Computed values

tetragonal CaSe2Sn [P4/mmm, No. 123]
functional: HSE06
remark: doubtful
mixing energy relative to SnSe and CaSe in the Fm-3m structure: 0.959 meV per atom

cubic AgAlMgNi [F-43m, No. 216]
functional: PET-OMat-S (machine-learned potential)
remark: without LO-TO splitting
highest-frequency Γ mode without LO–TO splitting: 284 cm⁻¹

orthorhombic Cr2NbSi [Ama2, No. 40]
functional: LDA
electronic density of states near the Fermi level (within about 0.2 eV): 0.669 states/eV per atom

monoclinic AsBi2S2 [C2/m, No. 12]
functional: r²SCAN+D4
remark: doubtful: it includes the strain energy of another functional's geometry
formation energy from the elements: -0.3 eV atom⁻¹

monoclinic cesium bisulfide (CsHS) [P2_1/m, No. 11]
functional: r2SCAN
wavenumber of the lowest-lying optical phonon at the Brillouin zone centre (negative if imaginary): 21.83 cm⁻¹
mean electronic dielectric constant ε∞: 2.688
static refractive index n(0) averaged over directions: 1.640

trigonal BrO6PdRb [P312, No. 149]
functional: LDA
formation energy from the elements: -0.6 eV atom⁻¹

VFeRhPt [Pmmm], +1% uniaxial strain along [001], other dimensions held
functional: PBEsol+DMFT
long-time d-shell moment in the paramagnet (maximum over sites): 1.797 μ_B
largest instantaneous d-electron local moment: 2.412 μ_B
m*/m_band: 2.950

Mg2Zn3Se3TeS [Cm]
functional: HSE06
a: 13.78 Å
b-axis lattice constant: 4.111 Å
unit-cell parameter c: 10.14 Å
crystal density: 4.290 g cm⁻³
mean NN distance: 2.468 Å
β (conventional cell): 120.3 °

orthorhombic InNa3P2 [Ibam, No. 72], -2% isotropic strain within the (001) plane
functional: PBEsol
remark: doubtful
mean electronic dielectric constant ε∞: 8.015
static refractive index n(0) averaged over directions: 2.831

tetragonal Ag2CdGeS4 [I-42m, No. 121]
functional: LDA
atomic volume: 22 Å³ per atom

tetragonal Au2Nb3 [I4/mmm, No. 139], -1.5% axial strain in the [100] direction
functional: BLYP
atomic volume: 19 Å³ per atom
measured: unstrained Au2Nb3 (I4/mmm): volume 17.34 Å³/atom (diffraction)

NaAg4Br5 [I4/mmm]
functional: EV93
average electron effective mass: 0.26 m_0

rhombohedral AsOSc2 [R-3m, No. 166]
functional: r2SCAN
ρph(300 K) in the ab plane: 103.8 μΩ cm
phonon-limited electrical resistivity ρc at 300 K: 72.98 μΩ cm
electron-phonon mass enhancement parameter λ: 1.218
mean free path of electrons at 300 K: 1.750 nm

trigonal AlGaInN3 [P3m1, No. 156], -1% isotropic strain within the (11-20) plane
functional: vdW-DF-C09
theoretical min. direct gap: 0.940 eV

wurtzite zinc monoselenide [P6_3mc, No. 186], +3% strain along the [1-100] axis, no transverse cell relaxation
functional: PBEsol
theoretical min. direct gap: 1.130 eV
measured: unstrained ZnSe (wurtzite, P63mc): band gap 2.8 eV

tetragonal Cu6PdZn [P4/mmm, No. 123]
functional: r2SCAN
ρ(300 K): 4 μΩ cm

tetragonal Nb2Pt [I4/mcm, No. 140], pressure: 12 GPa
functional: HSE06
remark: without LO-TO splitting
highest-frequency Γ mode without LO–TO splitting: 299 cm⁻¹

Mg2Cd3Se3Te2 [R3m]
functional: rev-vdW-DF2
formation energy from the elements: -0.7 eV atom⁻¹

orthorhombic AlTa [Cmcm, No. 63]
functional: r2SCAN
theoretical band gap: 0.0 eV
measured: AlTa (phase not stated): band gap 0 eV (metallic, no gap)

orthorhombic ordered BaZn2CdAl0.5Ga0.5 [Amm2, No. 38]
functional: AM05
electronic density of states near the Fermi level (within about 0.2 eV): 0.489 states/eV per atom

cubic GaIrSrTi [F-43m, No. 216]
functional: LDA
formation energy from the elements: -0.2 eV atom⁻¹

CdZn2S2Se [C222], +1% biaxial strain in the (001) plane
functional: HSE06
distance from Cd to its farthest first-shell neighbor: 2.579 Å
strain along the (001) plane normal: -0.832 %

ilmenite-type lithium metaniobate
functional: r²SCAN+D3(BJ)-ATM
remark: without LO-TO splitting
highest-frequency Γ mode without LO–TO splitting: 792 cm⁻¹
measured: highest zone-centre phonon 738 cm⁻¹ (powder, Raman scattering)

tetragonal Ta2WZn [P4/mmm, No. 123]
functional: N12
atomic volume: 16 Å³ per atom